Simulation summary

Formula; Symmetry; Case; Method; Result; observed
Bi₄Pb₇Se₁₃; C2/m, #12; -; optB86b-vdW; calculated minimum direct band gap 0.52 eV; optical gap 0.23 eV (at an unstated temperature, by diffuse reflectance)
antifluorite Li₂O; -; r2SCAN-optimized structure; HSE06 with spin-orbit coupling; calculated Eg 6.64 eV; band gap 8.0 eV
YbKSiS₄; P2₁, #4; -; optB86b-vdW; magnetic moment per atom 0.14 Bohr magnetons per atom; -
C15 TaV2; Fd-3m; -; rev-vdW-DF2; formation enthalpy -0.10 eV per atom; -
half-Heusler TiCoSb; F-43m; -; GGA-PBE; a-axis lattice constant 5.892 Å; a = 5.883 Å (C1b half-Heusler, X-ray powder diffraction)
alpha-WCl₆; -; -; HSEsol; formation enthalpy -0.90 eV per atom; formation enthalpy -602.5 kJ/mol (298 K)
SrB6; Pm-3m; -; vdW-DF3-opt2; a-axis lattice constant 4.176 Å; a = 4.198 Å (CaB6 type, 300 K, X-ray diffraction)
YAG (Al₅Y₃O₁₂); -; -; revTPSS; "longitudinal sound speed cl 8.41 km s⁻¹; shear sound velocity 4.84 km s⁻¹; TD 721 K"; longitudinal speed of sound 8.6 km/s (Voigt-Reuss-Hill average of measured elastic constants), transverse speed of sound 5.03 km/s (garnet, single crystal), Debye temperature 754 K (cubic, single crystal)